First-principles data

[r2SCAN] Y2Fe14Co3 (space group R-3m): average volume per atom = 13.6 Å^3/atom
[r2SCAN] Cs2NiSb2 (space group Pnma): average volume per atom = 40.3 Å^3/atom
[r2SCAN] CsFe4As4 (space group Cmmm): average volume per atom = 26.3 Å^3/atom
[r2SCAN] Na3LaBr6 (space group R3): average volume per atom = 32.4 Å^3/atom
[r2SCAN] Li2HfN2 (space group P42/nnm): average volume per atom = 11.0 Å^3/atom
[r2SCAN+rVV10] CuHfTa2S6 (space group P6_3/mcm): average volume per atom = 17.9 Å^3/atom
[PBE] D023 MnPd3: average volume per atom = 15.1 Å^3/atom; vs observed: volume 14.83 Å³/atom (diffraction)
[PBE] Sc5Ge3 (space group P63/mcm): average volume per atom = 20.3 Å^3/atom
[r2SCAN] Li2PdTl (space group I4/mmm): average volume per atom = 16.2 Å^3/atom
[r2SCAN] CrMnCoSi (space group F-43m): average volume per atom = 11.7 Å^3/atom
[r2SCAN] Ca2Pt9B5 (space group P-6m2): average volume per atom = 15.2 Å^3/atom
[r2SCAN] Ba2SrTi3O9 (space group Cmm2): average volume per atom = 12.6 Å^3/atom
[r2SCAN] Ir2BeAl (space group P4/mmm): average volume per atom = 12.1 Å^3/atom
[r2SCAN] MgScSe2 (space group P-3m1): average volume per atom = 20.6 Å^3/atom
[r2SCAN] LiMoGa2 (space group Fm-3m), spin polarisation off: average volume per atom = 14.6 Å^3/atom
[r2SCAN] SrYbSb (space group I4/mmm): average volume per atom = 33.5 Å^3/atom
[r2SCAN+D4] BiHgO2Br (space group C2/c): average volume per atom = 20.9 Å^3/atom
[r2SCAN] tetragonal CoSe (space group P4/nmm): average volume per atom = 19.9 Å^3/atom; vs observed: CoSe (P63/mmc): volume 15.12 Å³/atom (diffraction)
[HSE06] titanite-type MnSi2O5: average volume per atom = 9.8 Å^3/atom
[r2SCAN] Ni2FeGe (space group Fm-3m): average volume per atom = 11.6 Å^3/atom
[r2SCAN+rVV10] CsSb4O6I (space group P6/mmm): average volume per atom = 23.1 Å^3/atom
[r2SCAN] V3S4 (space group P63/m), no spin: average volume per atom = 16.5 Å^3/atom; vs observed: V3S4 (P63/m): volume 16.91 Å³/atom (170 K, diffraction)
[r2SCAN+rVV10] AgMnCl3 (space group P6_322): average volume per atom = 21.1 Å^3/atom
[r2SCAN] BaReO3 (space group P63/mmc): average volume per atom = 13.9 Å^3/atom
[r2SCAN] Na2SnSeS2 (space group Cc): average volume per atom = 25.9 Å^3/atom
[r2SCAN] VB2N2 (space group P63/mmc): average volume per atom = 7.2 Å^3/atom
[r2SCAN+U+rVV10] RbV2Br7 (space group I4_1/amd): average volume per atom = 28.2 Å^3/atom
[r2SCAN] MgZn2P2 (space group P6_3mc): average volume per atom = 19.4 Å^3/atom
[r2SCAN+rVV10] ZnIn2S4 (space group P-3m1): average volume per atom = 23.1 Å^3/atom; vs observed: ZnIn2S4 (R3m): volume 22.65 Å³/atom (diffraction)
[r2SCAN+rVV10] Sn2P2S6 (space group P-1): average volume per atom = 24.2 Å^3/atom; vs observed: Sn2P2S6 (P21/c): volume 22.66 Å³/atom (diffraction)
[r2SCAN+U] BaCo(TeO3)2 (space group P21): average volume per atom = 16.6 Å^3/atom
[r2SCAN+rVV10] Cs3As5O9 (space group P31m): average volume per atom = 21.7 Å^3/atom; vs observed: volume 21.95 Å³/atom (diffraction)